Calculated properties

## B2 AlRu (Pm-3m)
LDA+SOC results
atomic volume: 13 A^3/atom
measured: volume 13.39 Å³/atom (diffraction)

## Ge1 Pd1 Pt3 Si3 (Pm), under 16 GPa
DFT-PBE results
a: 5.539 angstrom
unit-cell edge length b: 3.516 angstrom
lattice parameter c: 5.937 angstrom
density: 12.19 g/cm3
mean distance to the closest neighbouring atom: 2.417 angstrom
mean distance d_avg of the 10 nearest atoms from the Pd site: 2.627 angstrom

## Hf1 O6 Sr2 Ti1 (P4mm)
SevenNet-0 (machine-learned potential) results
formation energy per atom: -3.3 eV atom⁻¹

## 3C-GeC, ε_biax = +2% in the (001) plane
HSE06@PBE results
calculated energy gap: 2.0 eV

## Hf1 O5 W1 (Cm), ε_biax = -0.5% in the (100) plane
DFT-PBEsol results
a: 13.27 angstrom
unit-cell edge length b: 3.816 angstrom
lattice parameter c: 3.884 angstrom
density: 7.473 g/cm3
mean distance to the closest neighbouring atom: 1.890 angstrom
d_min(W–first shell): 1.783 angstrom

## B3 BeS
DFT-PBEsol results
calculated energy gap: 2.9 eV
measured: band gap 5.5 eV

## Ga1 La2 O6 Sc1 (Fm3̄m), under 10 GPa
DFT-PBEsol results
atomic volume: 12 A^3/atom

## Al2 S1 Se1, two-dimensional crystal
r2SCAN+D3(BJ) results
formation energy per atom: -0.9 eV atom⁻¹

## C1 Ge1 Se4 (C2/m), under 6 GPa
AM05 results
calculated energy gap: 0.0 eV

## θ-Al₂Cu
SCAN results
DOS within ~0.4 eV of E_F: 0.328 states/eV per atom

## lacunar spinel Mo₄GaSe₈, ε_biax = -2.4% in the (110) plane
DFT-PBEsol results
remark: doubtful
DOS within ~0.4 eV of E_F: 0.342 states/eV per atom
spin polarization near E_F: -17.45 %

## hcp Y (P6₃/mmc), under 6 GPa
DFT-PBE results
calculated energy gap: 0.0 eV
measured: Y (α, P63/mmc) at ambient pressure: band gap 0 eV (a metal, no gap)